Computed values

half-Heusler ScPtSb was studied in HSE06, where its calculated band gap equals 0.96 eV.
Within PBE0, Sc₃In₂Al₂N₇ in R3̄m, No. 166 ((0001) biaxial strain, ε = -2%) is found to have a calculated band gap of 2.27 eV.
Within RS-DDH, InGaAl₂N₄ in R3̄m, No. 166 is found to have a calculated band gap of 3.45 eV.
wurtzite CdS in P63mc (+4.5% biaxial strain in the (0001) plane, other dimensions held) was studied in LDA, where its calculated band gap equals 0.81 eV. As measured, unstrained CdS (P63mc) has a band gap of 2.42 eV (bulk).
Within HSEsol, LiAgInCl3 in Imm2 is found to have a calculated band gap of 3.37 eV.
Within LAK, Sn2GeSi in C2 is found to have a calculated band gap of 0.20 eV.
NbW₄Mo in C2/m, No. 12 (uniaxially strained by +1.5% along [010]) was studied in WC, where its calculated band gap equals 0.00 eV.
Cs2SrPb2Se4 in C2/m (-1.5% biaxial strain in the (001) plane, other dimensions held) was studied in HSE06, where its calculated band gap equals 1.68 eV.
hexagonal zinc telluride in P6₃mc, No. 186 (+5.4% shear deformation between [11̄00] and [112̄0]) was studied in revTPSS, where its calculated band gap equals 1.48 eV. Measurements on ZnTe (P63mc) find a band gap of 2.3 eV (nanostructure, micro-photoluminescence of single nanowires at room temperature).
Within LDA, CsYIn₂I₄Br₂ in P1, No. 1 (uniaxially strained by -1% along [001]) is found to have a calculated band gap of 2.12 eV.
Within r²SCAN, BaMgOS in P63mc is found to have a calculated band gap of 3.94 eV.
MgZnO2 in R3m (-4.5% uniaxial strain along [11-20], other dimensions held) was studied in PBEsol, where its calculated band gap equals 1.60 eV. Experiment gives Mg0.5Zn0.5O (alloy) a band gap of 4.5 eV (film).
Within optB88-vdW, Cd5Cu in P-3m1 is found to have a calculated band gap of 0.00 eV.
Mg3SSe2 in Immm (-1% biaxial strain in the (001) plane) was studied in DD-RSH-CAM, where its calculated band gap equals 3.09 eV.
Within HSE03+SOC, AgAu in P4/nmm is found to have a calculated band gap of 0.00 eV.
Mg₈Cu₂AlZn in P422, No. 89 (uniaxially strained by +0.5% along [001]) was studied in r²SCAN+D3(BJ), where its calculated band gap equals 0.00 eV.